DFT (PBEsol) predicts that GaPbSiH (space group P3m1) has a formation energy per atom of 0.23 eV per atom.
DFT (PBEsol) gives MoWN (space group I-4m2) a formation energy per atom of -0.32 eV per atom.
DFT (PBEsol) gives GaAl2N3 (space group I-4m2) a formation energy per atom of -1.20 eV per atom.
SCAN predicts that rhombohedral GeTe has a formation energy per atom of -0.05 eV per atom. As measured, it has a formation enthalpy of -33.5 kJ/mol.
PET-OMAD-S (machine-learned potential) gives In3ZrN4 (space group Pm-3m) a formation energy per atom of -0.27 eV per atom.
PET-OMat-S (machine-learned potential) predicts that VTiC2 (space group P4/mmm) has a formation energy per atom of -0.68 eV per atom.
DFT (PBE) gives ReP2 (space group P6_3/mmc) a formation energy per atom of 0.20 eV per atom.
DFT (r2SCAN) gives RuO2 (space group P4_2/mnm) a formation energy per atom of -1.18 eV per atom. Measurements on it find a formation enthalpy of -305 kJ/mol (tetragonal, 298 K).
DFT (PBEsol) predicts that VTi2CN2 (space group P3m1) has a formation energy per atom of -1.42 eV per atom.
DFT (PBEsol) gives Sr4S3O (space group Pm-3m) a formation energy per atom of -2.21 eV per atom.
DFT (r2SCAN) predicts that CuRhRuTa (space group P4mm) has a formation energy per atom of -0.33 eV per atom.
DFT (PBEsol) predicts that AlAu2Hf (space group Fm-3m) has a formation energy per atom of -0.55 eV per atom.
DFT (PBE) predicts that InAgTe2 (space group I-42d) has a formation energy per atom of -0.28 eV per atom. Experimentally, InAgTe2 (I-42d) has a formation enthalpy of -0.2982 eV/atom (powder, 298 K, solid-state EMF at 420-489 K).
r2SCAN+D3(BJ) predicts that NaHF2 (space group R-3m) (remark: doubtful: it includes the strain energy of another functional's geometry) has a formation energy per atom of -2.40 eV per atom. Experiment gives NaHF2 (R-3m) a formation enthalpy of -2.348 eV/atom (298 K).
SCAN predicts that MgCuO2 (space group P-4m2) (remark: doubtful: it includes the strain energy of another functional's geometry) has a formation energy per atom of -1.79 eV per atom.
DFT (PBE) predicts that Al3P2N (space group Cmc2_1) has a formation energy per atom of -0.79 eV per atom.
PET-OMAD-S (machine-learned potential) gives Na4ICl3 (space group Pm-3m) a formation energy per atom of -1.67 eV per atom.
DFT (PBEsol) predicts that Ti2VC3 (space group I4/mmm) has a formation energy per atom of -0.78 eV per atom.
DFT (r2SCAN) predicts that AuLuGe (space group P6_3mc) has a formation energy per atom of -0.83 eV per atom.
PET-MAD-S 1.6 (machine-learned potential) predicts that Mo2Nb (space group P-3m1) has a formation energy per atom of -0.05 eV per atom.
PET-OMat-S (machine-learned potential) predicts that Ni2LaB2C (space group I4/mmm) has a formation energy per atom of -0.46 eV per atom.
DFT (PBEsol) gives InZr (space group P4/nmm) a formation energy per atom of -0.15 eV per atom.
MACE-MPA-0 (machine-learned potential) predicts that Al3Ti (space group P4/mmm) has a formation energy per atom of -0.19 eV per atom. Experiment gives Al3Ti (I4/mmm) a formation enthalpy of -35 kcal/mol (298 K).
DFT (r2SCAN) predicts that AlCuAu2 (space group I-4m2) has a formation energy per atom of -0.25 eV per atom.